Calculated properties

Formula & Space group & Case & measured & Theory & Remark & top zone-centre optical mode [cm^-1] \\
\hline
BeNi & Pm-3m & (001) biaxial strain, ε = -0.8% & - & PET-MAD-S 1.6 (machine-learned potential) & without LO-TO splitting & 504 \\
CuAgCl$_2$ & P-4m2 & pressurized to 4 GPa & - & GGA-PBEsol & without LO-TO splitting & 275 \\
CdS & P6$_3$mc & with the lattice vectors of CdSe & CdS (F-43m): highest zone-centre phonon 246 cm⁻¹ (film, 4.1 nm, 100 K, in situ resonant Raman) & PBE+D3 & without LO-TO splitting & 258 \\
TaHfCN & P3m1 & - & - & PET-OMat-S (machine-learned potential) & without LO-TO splitting & 616 \\